Computed values

[DFT-r2SCAN] trigonal ordered GaAs0.5Sb0.5 (P3m1, No. 156) (remark: without LO-TO splitting): top zone-centre optical mode = 253 cm-1
[DFT-PBEsol] hexagonal CdNi2Si (P63/mmc, No. 194): ΔHf = -0.3 eV atom⁻¹
[DFT-PBEsol] trigonal Mo4S3Se3Te2 (P3m1, No. 156), +0.8% biaxial strain in the (0001) plane (remark: doubtful: the gap is so narrow that the bands may be crossed or inverted): calculated Eg (direct) = 0.542 eV
[MACE-MPA-0 (machine-learned potential)] Nb2SSe2Te (P3m1), P3m1 order with 27% unlike pairs (remark: doubtful: it includes the strain energy of another functional's geometry): total energy with respect to the P3m1 configuration with 8% unlike-atom pairs = -5.531 meV/atom
[DFT-PBEsol] tetragonal ordered CdTe0.5Se0.5 (P-4m2, No. 115): CBM effective mass = 0.04 m_e
[DFT-PBE] tetragonal HfZrGe2O8 (I-4, No. 82): CBM effective mass = 0.81 m_e
[PET-MAD-S 1.6 (machine-learned potential)] trigonal GaAlBAs3 (P3m1, No. 156): shear modulus (VRH average) = 53.38 GPa, E_Hill = 131.2 GPa, elastic stiffness coefficient c11 = 148.6 GPa, elastic stiffness coefficient c12 = 45.38 GPa, elastic stiffness coefficient c13 = 34.37 GPa, elastic stiffness coefficient c33 = 206.7 GPa
[DFT-PBE] trigonal TiNbAlC (P-3m1, No. 164) (remark: doubtful: it includes the strain energy of another functional's geometry): ΔHf = -0.7 eV atom⁻¹
[DFT-r2SCAN] tetragonal ordered Hf0.5Zr0.5O2 (P-4m2, No. 115) (remark: doubtful: it includes the strain energy of another functional's geometry): ΔHf = -3.8 eV atom⁻¹
[PET-MAD-S 1.6 (machine-learned potential)] rock-salt ZrC, at 5 GPa: volume per atom = 13 Å^3/atom; vs lab value: ZrC (Fm-3m) at ambient pressure: volume = 12.98 Å³/atom (298 K, diffraction)
[PET-MAD-S 1.6 (machine-learned potential)] monoclinic Ti3Mo5 (C2/m, No. 12): shear modulus (VRH average) = 59.49 GPa, E_Hill = 159.3 GPa
[PET-OMAD-S (machine-learned potential)] orthorhombic KAu2Br3 (Cmcm, No. 63): volume per atom = 34 Å^3/atom
[DFT-PBEsol] cubic ordered Mg0.5Zn0.5 (Pm-3m, No. 221) (remark: doubtful: it includes the strain energy of another functional's geometry): ΔHf = 0.0 eV atom⁻¹; vs lab value: MgZn (phase not stated): formation enthalpy = -4 kcal/mol, or -0.0867 eV/atom (298 K)
[SCAN] orthorhombic Li2AgAlN2 (Pmn21, No. 31), at 12 GPa: CBM effective mass = 0.40 m_e
[MACE-MPA-0 (machine-learned potential)] tetragonal LaFePtGe2 (I-4m2, No. 119): frequency of the lowest Γ-point optical mode (negative values denote imaginary frequencies) = 76.59 cm-1
[DFT-PBEsol] rhombohedral AlNb2Mo3Co7 (R3m, No. 160): volume per atom = 13 Å^3/atom